Calculated properties

L12 Pd₃Sn ((111) plane strained biaxially by -0.75%) was studied in LDA, where its cell volume per atom equals 15.1 A^3/atom. When unstrained Pd3Sn (Pm-3m) is measured, the volume is 15.71 Å³/atom (diffraction).
B2CO (I-42d) (at 10 GPa) was studied in LDA, where its cell volume per atom equals 6.1 A^3/atom.
Within GGA-PBEsol, W₆IrAl (Pm3̄) is found to have a cell volume per atom of 15.3 A^3/atom.
Within SevenNet-0 (machine-learned potential), V₅Mo₃ (Cmmm) (remark: doubtful: it relaxed to a cell whose proportions differ from the given one's by over 8%) is found to have a cell volume per atom of 14.4 A^3/atom.
Within PET-OMat-S (machine-learned potential), Hf₂ZrCrN₂ (Amm2) is found to have a cell volume per atom of 14.3 A^3/atom.
ordered Si₀.₅Sn₀.₅ (P6₃mc) was studied in LDA+SOC, where its cell volume per atom equals 26.7 A^3/atom.
Within GGA-PBEsol, VFe₂Ga (Fm3̄m) is found to have a cell volume per atom of 11.2 A^3/atom.
Within BEEF-vdW, VAg₃Au (Cmcm) (remark: not the ground state; doubtful) is found to have a cell volume per atom of 17.5 A^3/atom.
Pt₅Ge (C2/m) was studied in HSE06, where its cell volume per atom equals 15.2 A^3/atom.
Within r²SCAN, Al3SeS (P2/m) is found to have a cell volume per atom of 20.5 A^3/atom.
Within r2SCAN0, ordered Ga₀.₅Al₀.₅N (P4/mmm) (under an applied pressure of 12 GPa) is found to have a cell volume per atom of 8.3 A^3/atom.
Li₃Zr₃Pd₂PtGa₃ (Imm2) was studied in r²SCAN, where its cell volume per atom equals 15.7 A^3/atom.